1. ordered Si0.5Ge0.5O2 [P63mc, No. 186]: rigid-ion Morse (force field) volume 18.9 Å³ per atom
2. beta-silicon nitride [P63/m, No. 176]: DFT-PBE volume 10.6 Å³ per atom [lab value: volume = 10.40 Å³/atom (295 K, diffraction)]
3. monoclinic gallium(II) telluride: PBE+D3(BJ) volume 29.5 Å³ per atom [lab value: volume = 29.94 Å³/atom (diffraction)]
4. orthorhombic dicalcium stannide: PET-OMAD-S (machine-learned potential) volume 30.0 Å³ per atom